DFT results

| formula | space group | system | functional | calculated band gap [eV] | observed |
|---|---|---|---|---|---|
| TaNbPd2 | P4/mmm | - | r2SCAN | 0.00 | - |
| HfOsIrAl | F-43m | - | MGGAC | 0.75 | - |
| Zr₃Ga | P6₃/mmc | - | TASK | 0.00 | - |
| LiCuHfBr6 | R3 | - | HSE06+D3(BJ) | 3.35 | - |
| TiZn₂Ga | P4/mmm | - | HSE06 | 0.00 | - |
| SrCuAs | P63/mmc | - | HISS | 0.91 | - |
| YSc2InN4 | Pmm2 | +2% biaxial strain in the (010) plane, other dimensions held | PBEsol | 0.63 | - |
| ZrNb₂Mo₃ | P4/mmm | lattice parameters set to TiNb₂Mo₃ values | OFR2 | 0.00 | - |
| As₂Se₃ (arsenic triselenide) | Pnma | lattice parameters set to As₂S₃ values | MN15 | 2.05 | unstrained As2Se3 (amorphous): optical gap 1.76 eV (298 K, Tauc gap) |
| AuAgF₆ | P312 | - | HISS+SOC | 1.76 | - |
| Na₂TiF₆ (sodium hexafluorotitanate) | P6̄2m | - | HSE06 | 5.89 | - |
| Cs₂Ga₂As₂O | C2/m | - | r2SCAN+rVV10 | 1.33 | - |
| ZrRuI₆ | P31m | - | DD-r2SCANH | 2.66 | - |
| Al₄P₃As | Amm2 | biaxial ε_∥ = -4.5%, (010) plane | SCAN0 | 2.14 | - |
| RbTlS | P3m1 | - | r2SCAN0 | 3.04 | - |
| BiSb₃Se₄Te₂ | Cm | - | HSE06+D3(BJ) | 0.41 | - |
| Ga₂At₃ | I4₁/amd | biaxial ε_∥ = -1.5%, (110) plane | r2SCAN | 0.00 | - |
| H₂InIBr₄ | P1 | - | evGW0@r2SCAN | 5.23 | - |
| BaAgAuSiSe₄ | C2 | - | TM | 0.69 | - |
| CaPtCN | P4/nmm | - | HSE06 | 0.00 | - |
| AuB | P4/nmm | - | HSE06 | 0.00 | - |
| K₂RbBiF₆ | R3 | - | DD-RSH-CAM | 9.40 | - |
| CdZn₃S₄ | P4̄m2 | - | HSE06 | 2.90 | Cd0.25Zn0.75S (alloy, P63mc): band gap 3.2 eV (film, optical absorption) |
| Mg₆La₄AgAu | Fmm2 | - | r2SCAN+SOC | 0.00 | - |
| NaF2 | C2/m | - | HSE06 | 2.25 | - |
| Mg₃ZnSe₂Te₂ | Amm2 | - | HSE06 | 2.36 | - |
| Al₅P₂AsSb₂ | I4̄m2 | - | HISS | 1.68 | - |
| CsSbCl₆ (cesium hexachloroantimonate) | R3̄ | - | RS-DDH | 4.79 | - |
| LaSbO₄ (lanthanum orthoantimonate) | I4₁/a | - | r2SCAN | 3.39 | - |
| NaLiCa2AsP | Pmm2 | 1 + 1 superlattice | MN15-L | 1.71 | - |
| LaZnAl | Imm2 | - | LDA | 0.00 | - |
| La2SbSe | R-3m | - | vdW-DF3-opt1 | 0.00 | - |